First-principles data

Ca$_{2}$SrF$_{6}$ (No. 162) | GW (G₀W₀@HSE06) | calculated band gap E$_{g}$: 11.00 eV
AlGaAsSb (No. 25), pressure: 1.5 GPa | r²SCAN50 | calculated band gap E$_{g}$: 2.94 eV
CdSr$_{2}$O$_{3}$ (No. 71) | GW (G₀W₀@r²SCAN) | calculated band gap E$_{g}$: 3.28 eV
CuCaP (No. 194) | WC | calculated band gap E$_{g}$: 0.00 eV; vs expt.: CuCaP (hexagonal, planar Cu-P sheets, P63/mmc): band gap = 0.9 eV (film, optical transmission and reflection)
Zn$_{3}$Hg$_{2}$CdTe$_{6}$ (No. 25) | PBE0-1/3 | calculated band gap E$_{g}$: 2.35 eV
Mg$_{2}$Sb$_{2}$Se$_{3}$SI$_{2}$ (No. 8) | PBEsol | calculated band gap E$_{g}$: 1.34 eV
Nb$_{2}$NaKO$_{6}$ (No. 6), (001) in-plane biaxial strain of -2.25% | PBEsol | calculated band gap E$_{g}$: 1.79 eV
Pd2Cl5F3 (Cm), -3.6% biaxial strain in the (001) plane, other dimensions held | HSE06 (remark: doubtful) | calculated band gap E$_{g}$: 1.19 eV
RuLaBa$_{2}$O$_{6}$ (No. 148), (0001) in-plane biaxial strain of -1.5% | HSE06 (remark: not the ground state) | calculated band gap E$_{g}$: 2.22 eV
InCd$_{2}$LiSe$_{2}$S$_{2}$ (No. 42) | HSE06 | calculated band gap E$_{g}$: 2.29 eV
IrRhZnSn (F-43m) | r2SCAN | calculated band gap E$_{g}$: 0.00 eV
Cu$_{3}$InO$_{2}$ (No. 3) | HSE12 | calculated band gap E$_{g}$: 0.17 eV
TiSi$_{2}$C$_{3}$ (No. 119), uniaxial strain ∥ [001]: +1.5% | HSE06 | calculated band gap E$_{g}$: 1.64 eV
Pt$_{2}$Ge$_{2}$TeS (No. 4), pressure: 5 GPa | PBE0-1/3+SOC | calculated band gap E$_{g}$: 1.80 eV
Mg$_{2}$AsI (No. 160) | HSE06 | calculated band gap E$_{g}$: 1.90 eV
ZnSnS2 (C2/m) | HSE06 | calculated band gap E$_{g}$: 0.44 eV
Al$_{2}$MgO$_{4}$ spinel, (110) in-plane biaxial strain of -2% | mBJ | calculated band gap E$_{g}$: 7.62 eV
Ag$_{3}$Pt (No. 221), uniaxial strain ∥ [001]: -1% | HSE06 | calculated band gap E$_{g}$: 0.00 eV
LaTiGaGe2 (I-4m2) | HSE06 | calculated band gap E$_{g}$: 0.00 eV
AlGa$_{3}$AsSb$_{3}$ (No. 25) | TPSS | calculated band gap E$_{g}$: 0.25 eV
CdZn5SSe5 (Cm), +1.2% shear strain between [001] and [010] | TASK | calculated band gap E$_{g}$: 2.85 eV
TiRhIr2Al8 (P4/mmm) | optB88-vdW | calculated band gap E$_{g}$: 0.00 eV
ordered ZrS$_{1.25}$Se$_{0.75}$ (No. 6) | HSE06+D3(BJ) | calculated band gap E$_{g}$: 1.01 eV
TiZrHf$_{2}$O$_{8}$ (No. 35) | HSE06 | calculated band gap E$_{g}$: 4.31 eV
Li2Al2SeS3 (C2) | DD-RSH-CAM | calculated band gap E$_{g}$: 5.20 eV
IrBa$_{2}$ (No. 186) | HSE12 | calculated band gap E$_{g}$: 0.00 eV
LuY$_{2}$La$_{3}$Sb$_{3}$P$_{3}$ (No. 8) | r²SCAN+rVV10 | calculated band gap E$_{g}$: 0.00 eV
CuGa3Sb2Se2 (P-4m2) | r²SCAN0 | calculated band gap E$_{g}$: 1.23 eV
ScTe (No. 194), pressure: 1.5 GPa | LDA | calculated band gap E$_{g}$: 0.00 eV
CdScCsBr$_{6}$ (No. 149), constrained to the CsScCdCl$_{6}$ lattice | HSE06 | calculated band gap E$_{g}$: 4.39 eV
Ru$_{2}$Ta (No. 65) | r2SCAN | calculated band gap E$_{g}$: 0.00 eV
Al$_{2}$Co$_{3}$W (No. 123), +1.5% equibiaxial strain in (001), other strain components zero | HSE06 | calculated band gap E$_{g}$: 0.00 eV